Q: What does PBE give for a two-dimensional crystal of GeCrTe₃ (ε_biax = +2.4% in plane)?
A: The mean NN distance is 2.637 Å, the thickness d from the bottommost to the topmost atom is 3.364 Å, the shortest Ge nearest-neighbour distance is 2.415 Å and the distance from germanium to the furthest atom in its first coordination sphere is 2.657 Å.

Q: What does GFN1-xTB (tight binding) give for GeSi₂ (I-4m2, #119)?
A: The G_VRH is 41.50 GPa, the E_Hill is 106.2 GPa, the elastic stiffness coefficient c11 is 141.3 GPa, the elastic stiffness coefficient c12 is 39.25 GPa, the elastic stiffness coefficient c13 is 59.87 GPa and the elastic stiffness coefficient c33 is 120.3 GPa.

Q: What does PBE give for In2GaAlSe6 (R3)?
A: The density is 5.504 g cm⁻³, the mean NN distance is 2.612 Å, the a-axis lattice constant is 6.750 Å, the unit-cell parameter c is 18.35 Å and the average distance from the Se site to its 4 nearest neighbors is 2.713 Å.

Q: What does PW91 give for tetragonal zirconium oxide sulfide (+3% [110] uniaxial strain, lateral dimensions fixed)?
A: The CBM effective mass is 0.44 m_0.

Q: What does r²SCAN give for ZrRu₆Si₆ (P6/mmm, #191) (keeping the ZrCo₆Si₆ lattice)?
A: The density of states N(E) averaged over approximately E_F ± 0.4 eV is 0.676 states/eV per atom.

Task: estimate the PET-OMat-S (machine-learned potential) result for Ba₂AlVO₆ (Pmm2, #25).
Answer: volume per atom 12.7 Å3/atom

Q: What does PBE give for BaCaMg₂Zn₂ (Amm2, #38) (ε_biax = +2% in the (100) plane, all other strains zero)?
A: The density of states N(E) averaged over approximately E_F ± 0.4 eV is 0.668 states/eV per atom and the average in-plane stress (tensile positive) is 1.185 GPa.

Q: What does PBE+U give for Ca3RuMnO7 (I4mm)?
A: The E_f is -2.51 eV atom⁻¹.

Q: What does MACE-MPA-0 (machine-learned potential) give for Li₂TaNbO₆ (R3, #146)?
A: The softest optical mode frequency at q = 0 (negative if unstable) is 134.2 cm^-1.

Task: estimate the HSE06 result for ilmenite-type manganese metagermanate (R-3, #148) (P = 5 GPa).
Answer: net magnetization 0.00 μ_B/atom

Q: What does PBE give for Ho2Mn12GaGe11 (P6mm)?
A: The a-axis lattice constant is 5.173 Å and the unit-cell parameter c is 16.28 Å.

Task: estimate the r²SCAN+D3(BJ) result for Sn₂Pt₂S₇Se (Cm, #8) (ε_[100] = +3%, uniaxial).
Answer: a-axis lattice constant 13.57 Å, cell parameter along the b axis 3.610 Å, unit-cell parameter c 12.47 Å, density 5.834 g cm⁻³, mean NN distance 2.452 Å and shortest Pt nearest-neighbour distance 2.387 Å

Q: What does r²SCAN give for AgFeTiO4 (Imma)?
A: The net magnetization is 0.00 μ_B/atom.

Q: What does PET-OMat-S (machine-learned potential) give for VTaGe4 (Pmc21)?
A: The E_f is -0.15 eV atom⁻¹.

Task: estimate the PBEsol result for ordered GeSe₀.₅Te₀.₅ (P3m1, #156) (ε_[11-20] = +0.75%, uniaxial).
Answer: elastic strain energy 0.283 meV atom⁻¹ and axial stress under uniaxial loading (tensile positive) 0.588 GPa

Task: estimate the PBEsol result for ordered Mg₀.₅Zn₀.₅Te (Pmn2₁, #31).
Answer: softest optical mode frequency at q = 0 (negative if unstable) 36.09 cm^-1

Q: What does PBE give for LaGdO₂S (P3m1, #156) (ε_[11-20] = -3%, uniaxial)?
A: The volume per atom is 18.4 Å3/atom.

Q: What does HSEsol give for EuSrO₂ (P2/m, #10) (ε_[001] = +2.4%, uniaxial)?
A: The largest single-site spin moment (m_max) is 6.762 μ_B.

Task: estimate the LDA result for YTiFe4 (F-43m) (on the lattice of YHfFe4) (remark: doubtful).
Answer: calculated bandgap energy 0.00 eV

Experimentally, HgTe (F-43m) has a band gap of 0 eV (a semimetal, at an unstated temperature).
Q: What does GW (G₀W₀@PBE) give for HgTe (P3221)?
A: The calculated lowest direct bandgap is 0.909 eV.

Q: What does r²SCAN give for GeSiS2Se2 (C2) (C2 order with 50% unlike pairs)?
A: The E_rel (reference: C2 ordering, 67% unlike pairs) is 2.110 meV atom⁻¹.

Task: estimate the PBE result for HfNbV₂O₈ (C2/m, #12) (FM).
Answer: largest single-site spin moment (m_max) 1.428 μ_B

Q: What does PBE give for Ti₄CoSb₂ (I4/mcm, #140)?
A: The E_f is -0.49 eV atom⁻¹.

Task: estimate the r²SCAN result for TiSiO4 (P-3m1).
Answer: calculated bandgap energy 3.73 eV